Computed values

1. MnV2O4 (Fd-3m): rVV10 bulk modulus 171 GPa
2. γ-CuBr (F-43m): r2SCANh isotropic shear modulus 11.4 GPa, isotropic Young's modulus 31.6 GPa, isotropic Poisson's ratio 0.390, elastic constant C11 56.1 GPa, elastic constant C12 43.6 GPa, elastic constant C13 43.6 GPa; vs measured: C11 43.5 GPa, C12 34.9 GPa
3. Ga5Y3O12 (Ia-3d): MS2 longitudinal speed of sound 7.02 km/s, transverse speed of sound 3.84 km/s, Debye temperature 562 K; vs measured: Debye temperature 584.5 K (garnet)
4. γ-AlTi: OFR2 magnetic moment 0.00 μB per atom
5. NaCl-type KBr: DFT-PBE TO phonon at Γ 100 cm⁻¹; vs measured: zone-centre TO phonon 119 cm⁻¹ (NaCl structure, electric-field-induced Raman)
6. Th2S3 (Pnma): r2SCAN+D4 lattice constant a 10.853 Å, lattice constant b 3.923 Å, lattice constant c 10.917 Å; vs measured: a = 10.99, b = 3.96, c = 10.85 Å (diffraction, on the paper's own axes)
7. α-Sr3(PO4)2 (R-3m): HSE06+D3 bulk modulus 101 GPa; vs measured: bulk modulus 89.5 GPa (powder, room-temperature synchrotron XRD in multianvil press to 20 GPa)
8. zircon-type VYbO4: SCAN volume 12.7 Å³ per atom; vs measured: volume 12.87 Å³/atom (diffraction)
9. PbTaSe2 (P-6m2): revPBE+D3 longitudinal speed of sound 3.20 km/s, transverse speed of sound 1.47 km/s, Debye temperature 127 K; vs measured: Debye temperature 144 K (single crystal, calorimetric, low-temperature heat capacity)
10. wurtzite AlN (P63mc), on the r2SCAN structure: LC-ωPBE calculated least direct gap 11.12 eV; vs measured: band gap 6.2 eV (adamantine, 300 K)
11. La5Si3 (I4/mcm): DFT (LDA) formation energy -0.62 eV per atom
12. thenardite-type Cd2SiO4: r2SCAN+D4, Reuss's bound, as under hydrostatic pressure bulk modulus 127 GPa; vs measured: bulk modulus 119.2 GPa (single crystal, 298 K, single-crystal X-ray diffraction in a diamond-anvil cell to 9.51 GPa)